Simulation summary

With PET-MAD-S 1.6 (machine-learned potential), we obtain for Mg2Cd3SeTe4 (space group R3m) (+2.4% biaxial strain in the (10-10) plane) a cell volume per atom of 34 Å³/atom. With SevenNet-0 (machine-learned potential), we obtain for Ba3InO (space group Pm-3m) a frequency of the lowest Γ-point optical mode (negative values denote imaginary frequencies) of 46.13 cm^-1. Calculations on HfTiSn2 (space group P4/mmm) with PBEsol+SOC yield a calculated band gap of 0.0 eV. With PET-OMAD-S (machine-learned potential), we obtain for Mg2AgAlSe4 (space group I-42m) a ΔHf of -0.9 eV per atom. With DFT (LDA), we obtain for Mo3STe5 (space group P3m1) a cell volume per atom of 23 Å³/atom. Calculations on zinc blende MgSe with r2SCAN+D3(BJ) yield a static εr of 7. Calculations on MgLuNO (space group Pmma) with rev-vdW-DF2 yield a cell volume per atom of 14 Å³/atom. Calculations on Pb3HgSnTe5 (space group R3m) with optB86b-vdW (remark: doubtful: it includes the strain energy of another functional's geometry) yield a ΔHf of -0.3 eV per atom. Calculations on Ni3Al2Sn (space group P-3m1) with DFT-HSE06 yield a compression modulus of 161 GPa. Calculations on ZnTiTa (space group P4/nmm) with SG4 yield a cell volume per atom of 16 Å³/atom. With HISS, we obtain for Co4Ni2Al3In3 (space group I4/mmm) a calculated band gap of 0.0 eV. Calculations on Sc2GaN3 (space group I4/mmm) with DFT (LDA) yield a calculated direct band gap of 0.399 eV. Calculations on RbNaZnO2 (space group C2/c) with SevenNet-0 (machine-learned potential) yield a compression modulus of 51 GPa. With DFT-PBEsol, we obtain for YInSe2S (space group Cc) (remark: doubtful) an average high-frequency dielectric constant of 9.197 and a n∞ (orientational average) of 3.033. With DFT-PBEsol, we obtain for AlB2N3 (space group I-4m2) (-0.5% biaxial strain in the (001) plane) a frequency of the lowest Γ-point optical mode (negative values denote imaginary frequencies) of 328.7 cm^-1, an average κL at room temperature of 201.9 W m⁻¹ K⁻¹, a lattice thermal conductivity perpendicular to the c axis at room temperature of 233.1 W m⁻¹ K⁻¹ and a mean phonon thermal conductivity κph at room temperature, excluding phonon-isotope scattering of 216.3 W m⁻¹ K⁻¹. Calculations on AgCu2SiS4 (space group I-42m) with r2SCAN+D3(BJ) yield a cell volume per atom of 18 Å³/atom. Calculations on MAX-phase Ta2GaC (+2.4% biaxial strain in the (0001) plane) with r2SCAN+rVV10 yield a cell volume per atom of 14 Å³/atom. Calculations on BaLuO6Br (space group P312) with B3LYP yield a calculated band gap of 3.2 eV. With rVV10, we obtain for ThOHI (space group R-3m) a cell volume per atom of 20 Å³/atom. Calculations on CuAgN2C2O2 (space group C2/m) with rVV10 yield a ΔHf of 0.3 eV per atom. With DFT-r2SCAN, we obtain for tulameenite (FePt2Cu) a DOS near EF (about ±0.2 eV) of 0.546 states/eV per atom, an average Fermi velocity of 5.668 10⁵ m/s, a near-EF spin polarization of -42.83 % and a largest local magnetic moment (spin contribution) of 3.353 Bohr magnetons. With DFT-r2SCAN, we obtain for rutile GeO2 (space group P4_2/mnm) (-1.5% biaxial strain in the (110) plane) a calculated band gap of 2.9 eV. As measured, unstrained GeO2 (rutile, P42/mnm) has a band gap of 4.68 eV. Calculations on SrCaZrPbO6 (space group R3) (+1.6% uniaxial strain along [1-100]) with evGW0@PBEsol yield a calculated direct band gap of 3.857 eV. Calculations on AlSnTe3 (space group P-31m) (+1% biaxial strain in the (0001) plane) with DFT (LDA) (remark: without LO-TO splitting) yield a highest Γ-point phonon frequency of 274 cm^-1. With DFT-PBEsol, we obtain for Ta2O5 (space group Pmmn) (+3% biaxial strain in the (001) plane) a cell volume per atom of 15 Å³/atom. In experiments on unstrained Ta2O5 (Pmmm), the volume is 12.73 Å³/atom (diffraction). Calculations on ScO2 (space group C2/m) with DFT-HSE06 yield a calculated band gap of 5.3 eV. Calculations on Y2RuSi (space group P4/mmm) with MACE-MPA-0 (machine-learned potential) yield a frequency of the lowest Γ-point optical mode (negative values denote imaginary frequencies) of 51.47 cm^-1. Calculations on SrCaHg2Sn2 (space group P3m1) with PET-OMAD-S (machine-learned potential) (remark: without LO-TO splitting) yield a highest Γ-point phonon frequency of 167 cm^-1. Calculations on LaAs2O4I (space group P4/mmm) with DFT-r2SCAN yield a cell volume per atom of 17 Å³/atom. With DFT-r2SCAN, we obtain for Ti2AlC MAX phase (space group P6_3/mmc) a room-temperature resistivity of 11 μΩ·cm. Measurements on it find a resistivity of 22.6 μΩ cm (298 K, electrical conductivity). Calculations on AuGaS2 (space group I-42d) with optB88-vdW yield a ΔHf of -0.5 eV per atom. With DFT-r2SCAN, we obtain for MgSc3Ru2 (space group P4/mmm) a ΔHf of -0.5 eV per atom.